Simulation summary

- AuBiH$_{4}$ [Cmmm]: LDA (remark: doubtful: it includes the strain energy of another functional's geometry) formation energy 0.3 eV per atom
- beta-moly disilicide: PBEsol formation energy -0.6 eV per atom [lab value: MoSi2 (I4/mmm): formation enthalpy -31.48 kcal/mol (298 K)]
- ordered In$_{0.5}$Ga$_{0.5}$As$_{0.25}$Sb$_{0.75}$ [R3m]: r²SCAN formation energy -0.2 eV per atom
- Sc$_{3}$AlO$_{6}$ [R$\bar{3}$]: PBEsol (remark: doubtful: it includes the strain energy of another functional's geometry) formation energy -3.5 eV per atom
- W$_{2}$Mn$_{3}$Si [P6$_{3}$/mmc], spins ferromagnetic: AM05 formation energy -0.3 eV per atom
- ordered Sn$_{0.4}$Ge$_{0.6}$ [Cm]: PET-MAD-S 1.6 (machine-learned potential) formation energy 0.0 eV per atom
- MnRu3 [P4/mmm]: r²SCAN (remark: doubtful: it includes the strain energy of another functional's geometry) formation energy 0.0 eV per atom
- indium(II) selenide [I4/mcm]: PBE (remark: doubtful: it includes the strain energy of another functional's geometry) formation energy -0.4 eV per atom [lab value: InSe (phase not stated): formation enthalpy -28 kcal/mol (298 K)]
- TiSn$_{2}$SiO$_{8}$ [P3m1]: SevenNet-0 (machine-learned potential) formation energy -2.1 eV per atom
- NaZnF3 [Pnma]: PBE formation energy -2.5 eV per atom [lab value: formation enthalpy -1344 kJ/mol, or -2.785 eV/atom (powder, 298 K, solution calorimetry in nitric acid)]
- PbSn [I$\bar{4}$m2]: LDA (remark: doubtful: it includes the strain energy of another functional's geometry) formation energy 0.1 eV per atom
- AlVAs$_{2}$I$_{2}$ [Cm]: LDA (remark: doubtful: it includes the strain energy of another functional's geometry) formation energy -0.3 eV per atom